Computed values

According to DFT (r2SCAN), monoclinic CuCdGaS3 (Cm) has an electronic permittivity by r2SCAN of 7.16.

According to DFT (r2SCAN), monoclinic K7NaPb4Cl16 (Cm) has an electronic permittivity by r2SCAN of 2.92.

According to DFT (r2SCAN), skutterudite CoAs3 (Im-3) has an electronic permittivity by r2SCAN of 22.76. Experimentally, it has an electronic permittivity of 26.25.

At the DFT (r2SCAN) level, cubic LiMg6GaO8 (Fm-3m) shows an electronic permittivity by r2SCAN of 3.12.